First-principles data

Compound  Space group  System  measured  Theory  Remark  Result
tetragonal Ge1 Mg1 Se4 Zn1  I4̄, tetragonal  -  -  DFT-PBEsol  -  ⟨ε∞⟩ 7.587; directionally averaged long-wavelength refractive index 2.755
alpha-CaF₂  -  -  exciton binding energy 1 eV (single crystal, from exciton peak to conduction band bottom, spectra accuracy about 0.6 eV, X-ray emission/quantum yield spectra), refractive index 1.4338 (cubic, single crystal, at 589 nm, 298 K)  HSE06+BSE  -  Eb^exc of the direct-exciton ground state 1.291 eV; E_opt (first bright exciton) 8.403 eV; refractive index n at 589 nm with electron-hole interaction 1.561
triclinic Ba4 Bi1 O10 Y3  P1, triclinic  -  -  DFT-PBEsol  -  bulk modulus B 44 GPa
hexagonal Sn1 Ti1  P6₃/mmc, hexagonal  with the lattice vectors of TiGe  -  vdW-DF-C09  -  lowest q = 0 optical phonon frequency ν_opt (minus sign if imaginary) 161.9 1/cm
orthorhombic Ag1 Ba1 Ge1 In2  Imm2, orthorhombic  with the lattice vectors of BaMgIn₂Ge  -  HSE12s  -  calculated band gap Eg 0.00 eV
monoclinic Al2 In3 Sc1 Se6  Cm, monoclinic  -  -  DFT-PBEsol  -  transverse sound velocity vt of the polycrystalline aggregate 2.176 km s⁻¹; elastic Debye temperature θD 252.9 K
trigonal Pt1 Se4 Ti1  P3̄m1, trigonal  -  -  r2SCAN+D3(BJ)-ATM  -  calculated band gap Eg 0.00 eV
orthorhombic Br3 Cl1 Cs2 I2 Pb1  Fmm2, orthorhombic  -  -  PET-OMat-S (machine-learned potential)  -  cell volume per atom 42.6 Å3/atom
CoSn2  I4/mcm  -1.2% uniaxial strain along [100]  unstrained CoSn2 (I4/mcm): volume 18.42 Å³/atom (diffraction)  TM  -  cell volume per atom 17.5 Å3/atom
wurtzite ZnS  P6₃mc, hexagonal  -  band gap 3.91 eV (2H, 2 K, gap at Gamma)  WC  -  calculated direct band gap 2.354 eV
tetragonal Al1 As1 In2 P2  I4̄m2, tetragonal  -  -  DFT-HSE06  -  calculated direct band gap 1.695 eV
cubic Hg1 Te1  F4̄3m, cubic  under biaxial strain of -3% in the (001) plane  -  BEEF-vdW  -  lowest q = 0 optical phonon frequency ν_opt (minus sign if imaginary) 93.24 1/cm
trigonal Hf1 Pt9 Ti2  P3̄m1, trigonal  -  -  r2SCAN-L  doubtful: it includes the strain energy of another functional's geometry  mixing energy relative to TiPt₃ and HfPt₃ in the Pm3̄m structure 6.228 meV/atom
hexagonal Co3 Si1  P6₃/mmc, hexagonal  under biaxial strain of +2% in the (101̄0) plane  -  PET-MAD-S 1.6 (machine-learned potential)  -  cell volume per atom 10.4 Å3/atom
AgCuAl  I4mm  -  -  PET-OMAD-S (machine-learned potential)  -  elastic stiffness coefficient c11 121.0 GPa; elastic stiffness coefficient c12 121.1 GPa; elastic stiffness coefficient c13 103.8 GPa; elastic stiffness coefficient c33 154.9 GPa; elastic stiffness coefficient c44 72.76 GPa
tetragonal Al2 Pd1 Pt1  P4/mmm, tetragonal  -  -  SCAN  -  heat of formation -1.13 eV/atom
YAg2GaS4  I-4  on the lattice of ScAg2GaS4  -  HSE12s  without LO-TO splitting  maximum zone-center phonon frequency (no LO-TO splitting) 371 1/cm
Ti3WCN3  P4/mmm  -  -  SevenNet-l3i5 (machine-learned potential)  -  bulk modulus B 294 GPa
tetragonal C1 Si5 Y8  I4̄, tetragonal  under biaxial strain of -1.2% in the (001) plane  -  PET-OMat-S (machine-learned potential)  -  cell volume per atom 22.8 Å3/atom
orthorhombic Hf1 N1 O2 Y1  I2₁2₁2₁, orthorhombic  -  -  DFT-r2SCAN  -  heat of formation -3.17 eV/atom
Mg3Ti2Ru  P4/mmm  -  -  TM  -  cell volume per atom 18.2 Å3/atom
rhombohedral Ga4 Hg1 P4 S1  R3m, rhombohedral  -  -  DFT-PBEsol  -  cell volume per atom 20.9 Å3/atom
CdAl2Te4  I422  -  -  DFT-r2SCAN  -  near-Fermi-level density of states (DOS, window half-width ≈ 0.2 eV) 0.164 states/eV per atom
PbSnSSe  R-3m  -  -  DFT-r2SCAN  doubtful: the gap is so narrow that the bands may be crossed or inverted  calculated direct band gap 0.089 eV